- TiSn2S4Se2 (space group No. 164), biaxially strained by +1.6% in the (0001) plane: PET-MAD-S 1.6+D3(BJ) (machine-learned potential) V/N 23.3 Å^3/atom
- Pb2TeS (space group Fmmm): DFT-r2SCAN V/N 29.2 Å^3/atom
- Ti3C2Ge (space group P63/mmc), at 1.5 GPa: PET-OMat-S (machine-learned potential) V/N 12.3 Å^3/atom
- In4TeSe2S (space group R3m), -2.25% biaxial strain in the (0001) plane: MACE-MPA-0+D3(BJ) (machine-learned potential) V/N 29.4 Å^3/atom
- TiAl (space group P-6m2), +1% biaxial strain in the (0001) plane: PET-OMat-S (machine-learned potential) V/N 16.9 Å^3/atom
- Heusler Ni2MnSn (space group No. 225): TPSS V/N 13.4 Å^3/atom; vs measured: volume 13.91 Å³/atom (diffraction)
- rutile iridium oxide: WC V/N 10.6 Å^3/atom; vs measured: volume 10.68 Å³/atom (diffraction)
- SiNbN2 (space group No. 141): PET-OMAD-S (machine-learned potential) V/N 9.5 Å^3/atom
- Ag2CO3 (space group P21/m), +3% biaxial strain in the (100) plane: vdW-DF-C09 V/N 12.4 Å^3/atom; vs measured: unstrained Ag2CO3 (P21/m): volume 12.57 Å³/atom (diffraction)
- Ag5PS4I2 (space group Amm2), +1% biaxial strain in the (001) plane: r2SCAN+D3(BJ) V/N 23.7 Å^3/atom
- InGa2PAs2 (space group I-4m2): MACE-MPA-0 (machine-learned potential) V/N 24.6 Å^3/atom
- EuIn2Si2 (space group No. 99): DFT-PBEsol V/N 27.3 Å^3/atom